DFT results

formula	space group	case	method	remark	VBM depth below vacuum [eV]	observed
BP (boron phosphide)	-	film, in (110) orientation,, about 11 Å thick, with N for the outermost P	vdW-DF-C09	-	5.10	-
PtS2	P-3m1	sheet, 4 layers	HSE06	-	5.72	-
BN (boron nitride)	-	Si_B center in a sheet, 11.1% Si	PBEsol	doubtful	4.54	-
Hf1 S5 Se1 Sn2	-	nanosheet	PBE	doubtful	6.31	-
chalcopyrite silver gallium selenide	-	(110) facet, 4.2 Å film	HSE06@PBE	-	6.67	-
Mo1 Se3 Te1 W1	-	nanosheet	vdW-DF-cx	-	5.27	-
thortveitite-type indium disilicate	-	(110) facet, 10.4 Å film	HSE06@PBE	-	8.68	-
MgZnO2	-	(110) film, about 8 Å thick ({100} on the underlying cubic axes), with Sn for the outermost Zn	HSE06@PBE	-	5.54	-
hexagonal yttrium oxysulfide	No. 164	(11-20) facet, 7.5 Å film	LDA	-	4.80	-
Al5 As3 P1 Sb1	No. 160	(11-20) facet, 4.1 Å film	PBE	-	5.58	-
delta-gallium selenide	-	nanosheet, 3 layers	PBE+D3(BJ)	-	5.32	GaSe (P-6m2): ionisation energy 5.4 eV (ultraviolet photoemission in ultrahigh vacuum)
GaAl2As3	I-4m2	(100) surface, 4.0 Å film	HSE06@PBE	-	5.92	-
Ge4 S1 Sn1 Te4	No. 8	(010) facet, 8.4 Å film	HSE06@PBE	-	5.05	-
Mo4 S3 Se1 Te4	-	nanosheet	HSE06@PBE	doubtful	5.98	-
GaAl2P3 (gallium aluminum phosphide)	No. 156	(11-20) facet, 7.7 Å film	revPBE	-	5.49	-
SrCaPCl	P4/mmm	(110) surface, 9.1 Å film	r2SCAN	-	3.50	-